compound  space group  system  method  remark  result  measured
tripotassium orthovanadate  I-42m  (101) surface plane  r2SCAN meta-GGA  -  r²SCAN adsorption energy E_ads of molecularly adsorbed H2 -0.20 eV  -
LiNi4Cu7  P-1  -  r2SCAN meta-GGA  +2.52 eV and +2.45 eV on other faces  r²SCAN adsorption energy of OOH 2.83 eV  -
Ca2Zn16Al  R3m  -  r2SCAN meta-GGA  -  crystallographic density Dx 6.35 g/cm3; formation energy with respect to competing phases 16 meV/atom; E_coh 1.86 eV atom⁻¹; density of states at the Fermi level 0.23 per eV per atom  -
Hf2Ir  Pnma  (210) surface plane  r2SCAN meta-GGA  -  γ_surf 2.04 J m⁻²  -
Y3Ag3Ga8  Immm  (100) surface plane  DFT (PBEsol)  -  E_vac − EF 4.29 eV  -
thallium(I) metaborate  P4_1  -  HSE06 hybrid DFT  -  theoretical band gap Eg 3.79 eV  -
Lu2NiAg  P4/mmm  (102) surface plane, spin-paired calculation  r2SCAN meta-GGA  -  γ_surf 1.17 J m⁻²  -
cubic BaZrO3  Pm-3m  -  r2SCAN meta-GGA  -  shear modulus μ 101 GPa; Young's modulus (Y) 250 GPa  shear modulus 103 GPa (cubic perovskite), Young's modulus 243 GPa
Ti3CSb  Imma  -  r2SCAN meta-GGA  -  bulk modulus 159 GPa  -
sulvanite Cu3VS4  P-43m  Cu vacancy  the study of a defect (r²SCAN, against HSE06's band edges)  -  defect formation energy E_f (EF at midgap, most favorable chemical potentials) 0.27 eV  -
Sc8Te  I4/mmm  -  DFT (PBEsol)  -  magnetic moment 0.00 μB per atom  -
CuIn3As2Se2  P-4m2  -  r²SCAN+rVV10, for its lowest face  -  γs 0.37 J m⁻²; E_vac − E_VBM for this surface 5.95 eV  -
CaPbAl4O8  P2_1  -  r2SCAN meta-GGA  -  crystallographic density Dx 4.24 g/cm3; formation energy with respect to competing phases 32 meV/atom; E_coh 6.00 eV atom⁻¹  -
chalcopyrite MgSnAs2  I-42d  -  an optimally tuned hybrid with spin-orbit coupling  -  theoretical band gap Eg 1.28 eV  -
ordered Sn0.75Ge0.25O2  Immm  Mg interstitial (Mg_i)  a hydrogen-like model (on r²SCAN's band mass)  a hydrogen-like estimate  depth of the donor charge transition level from the CBM 0.02 eV; deepest defect transition level, from the nearer of the VBM and CBM 0.08 eV  -
As4S5  P21/m  interstitial F  the study of a defect in DD-RSH-CAM (on r²SCAN+rVV10's structures)  -  EC − ED (DD-RSH-CAM) 1.49 eV; defect acceptor ionization energy EA − EV from DD-RSH-CAM 1.46 eV; DD-RSH-CAM energy separation between the deepest defect level and the nearer of the VBM and CBM 1.46 eV  -